Formula	Symmetry	experiment	Method	Volume [Å³/atom]
ilmenite sodium antimonate	No. 148	volume 12.92 Å³/atom (diffraction)	r2SCAN	13
LaGeAsO6	No. 149	-	r2SCAN	12